[HSE03] monoclinic ordered Ge0.25Si0.75O2 in P2/m, #10, +2% equibiaxial strain in (010), other strain components zero: calculated smallest direct gap = 5.162 eV
[DFT (PBE)] NiAs-type MnSe in P63/mmc, +0.5% uniaxial strain along [1-100]: lattice constant a = 3.801 Å, lattice constant c = 6.166 Å, density = 5.784 g/cm³, mean distance to the nearest neighbour = 2.676 Å, shortest distance from Se to its first shell of neighbours = 2.676 Å, longest distance from Se to its first shell of neighbours = 2.684 Å; vs experiment: unstrained MnSe (NiAs type, P63/mmc): a = 3.87, c = 6.3 Å (powder, 4.2 K, neutron diffraction); unstrained MnSe (cubic, Fm-3m): density = 5.35 g/cm³
[DFT (PBEsol)] rhombohedral FeMg3S8 in R-3, #148 (remark: doubtful: the gap is so narrow that the bands may be inverted): mean electron effective mass = 1.40 m_e
[rev-vdW-DF2] tetragonal Ca2InTaO6 in P4/mmm, #123 (remark: doubtful: it includes the strain energy of another functional's geometry): formation energy = -2.70 eV/atom
[PBE+SOC] monoclinic Li2AsPS6 in Cm, #8, (100) in-plane biaxial strain of +3%: mean electron effective mass = 2.20 m_e
[SCAN] orthorhombic Bi2PbSnO6 in Pmm2, #25 (remark: doubtful): hole mass (harmonic mean over directions) = 1.072 m_e
[DFT (PBE)] monoclinic Co3Bi2Te2 in C2/m, #12: mean distance from the Te site to its 3 nearest neighbours = 2.494 Å
[r2SCAN meta-GGA] NaPb2O6I in Fm-3m: mean electron effective mass = 0.77 m_e
[DFT-LDA] hexagonal K6MnSe4 in P63mc, #186, ferromagnetic configuration: net magnetic moment = 0.45 μB/atom
[MS2] AgGaSSe, freestanding sheet (remark: doubtful): work function = 5.47 eV
[PET-OMat-S (machine-learned potential)] tetragonal Ba2SnTiO6 in P4/mmm, #123, [100], [001] shear strain component = +4.5%: energy relative to the unstrained cell = 8.932 meV/atom, shear stress = 4.591 GPa
[DFT (PBEsol)] SrCd2As2 in P-3m1, +3% uniaxial strain along [1-100]: lattice constant a = 4.534 Å, lattice constant c = 7.285 Å, density = 6.032 g/cm³, mean distance to the nearest neighbour = 2.807 Å, shortest distance from Cd to its first shell of neighbours = 2.721 Å, longest distance from Cd to its first shell of neighbours = 2.803 Å; vs experiment: unstrained SrCd2As2 (P-3m1): a = 4.46, c = 7.42 Å
[DFT (PBEsol)] orthorhombic Cd2SeSO8 in Amm2, #38: formation energy = -1.19 eV/atom
[PBE+U] orthorhombic CaGd2Se4 in Pnma, #62: volume = 27.9 Å³/atom
[DFT (PBEsol)] orthorhombic Ba2ZrTiO6 in Pmm2, #25, -0.75% uniaxial strain parallel to [001]: volume = 13.7 Å³/atom
[SevenNet-l3i5 (machine-learned potential)] rhombohedral ordered Ge0.75Sn0.25 in R3m, #160: volume = 26.3 Å³/atom
[DFT (PBEsol)] monoclinic MnCuB8 in C2/m, #12, at 3 gigapascals: density of states within about 0.2 eV of the Fermi level = 0.290 states/eV per atom, spin polarisation near the Fermi level = 2.95 %, largest spin moment on one atom = 0.520 μB
[revPBE] tetragonal RhCuAl4 in I422, #97: density of states within about 0.2 eV of the Fermi level = 0.381 states/eV per atom
[DFT (PBE)] tetragonal NiSi3P4 in I-42m, #121, at 2 gigapascals: volume = 17.4 Å³/atom; vs experiment: NiSi3P4 (I-42m) at ambient pressure: volume = 17.22 Å³/atom (diffraction)
[DFT (PBEsol)] cubic MoNiSi in F-43m, #216: formation energy = 0.00 eV/atom
[MACE-MPA-0+D3(BJ) (machine-learned potential)] trigonal In4TeSeS2 in P3m1, #156: bulk modulus = 24 GPa
[rigid-ion Morse (force field)] rock-salt CoO in Fm-3m (remark: not the ground state): volume = 9.5 Å³/atom; vs experiment: volume = 9.65 Å³/atom (diffraction)
[DFT (PBE)] monoclinic NbMn2P12 in C2/c, #15: volume = 15.0 Å³/atom
[MACE-MPA-0 (machine-learned potential)] In3Ga2AlSb6 in P3m1, P3m1 order with 25% unlike pairs: volume = 32.9 Å³/atom
[DFT (PBEsol)] NbCrSi in P-62m, on the lattice of NbCrGe: density of states within about 0.2 eV of the Fermi level = 0.559 states/eV per atom
[MACE-MPA-0 (machine-learned potential)] trigonal ordered Sn0.25Ge0.375Si0.375 in P3m1, #156: lowest optical phonon at the zone centre (negative if imaginary) = 45.43 cm⁻¹
[DFT (PBEsol)] TiMoAlC in P-6m2, at 8 GPa: density of states within about 0.2 eV of the Fermi level = 0.505 states/eV per atom
[r2SCAN meta-GGA] tetragonal Be2SnSiN4 in I-42m, #121 (remark: doubtful: it includes the strain energy of another functional's geometry): energy relative to the I-4 order = -23.09 meV/atom
[HSE06 hybrid DFT] zinc-blende Si0.5Ge0.5, (001) in-plane biaxial strain of -2.25%: calculated band gap = 0.88 eV; vs experiment: Si0.5Ge0.5 (alloy, amorphous): optical gap = 1.45 eV (film, hydrogenated a-Si,Ge:H, about 50 at.% Ge, glow discharge, Tauc plot)
[DFT-LDA] hexagonal CdSc2SnO6 in P-6m2, #187, at 6 gigapascals: volume = 12.2 Å³/atom
[WC] trigonal CaCd2As2 in P-3m1, #164 (remark: without LO-TO splitting): highest zone-center phonon frequency = 193 cm-1
[DFT (PBE)] hexagonal LiHgB12 in P6/mmm, #191, lattice parameters set to LiHgC12 values (remark: doubtful): mean distance to the nearest neighbour = 1.710 Å